Compound & Symmetry & Case & Method & Volume per atom [Å³/atom] & expt. \\
\hline
Ti4VOs2Cu & P4/mmm, tetragonal & - & r²SCAN & 14.7 & - \\
MnSi2B2O8 & P-3 & - & r2SCAN+U & 10.0 & - \\
monoclinic BiCrO3 & - & - & r2SCAN+U & 11.9 & volume = 11.78 Å³/atom (7 K, diffraction) \\
Fe2OF4 & P-1, triclinic & - & r2SCAN+U & 11.4 & - \\
CeCu2In & Fm-3m, cubic & - & PBE & 19.3 & volume = 19.57 Å³/atom (diffraction) \\
ScFe4Si2 & Pnnm, orthorhombic & no spin & r²SCAN & 12.2 & - \\
Li2HgBr4 & I-4, tetragonal & - & HSEsol & 28.4 & - \\
NbMoF6 & Fm-3m & - & r2SCAN+U & 17.6 & - \\
Rb2AlHF4 & P4/mmm, tetragonal & - & r²SCAN & 17.7 & - \\
ScP3O9 & Cc & - & r2SCAN0 & 13.2 & ScP3O9 (I-43d): volume = 14.24 Å³/atom (diffraction) \\
YCuGe & P63/mmc, hexagonal & - & r²SCAN & 19.1 & - \\
Sc4Mn4Si7 & I4/mmm, tetragonal & - & r²SCAN & 14.9 & - \\
Ba2SeIBr & P21/m, monoclinic & - & PBE & 46.9 & - \\
Cu2TiO3 & C2/m & - & HSE06 & 11.6 & - \\
VSbO3 & R-3, rhombohedral & - & r2SCAN+rVV10 & 14.7 & - \\
Li2IBr & R-3m & - & r²SCAN & 24.0 & - \\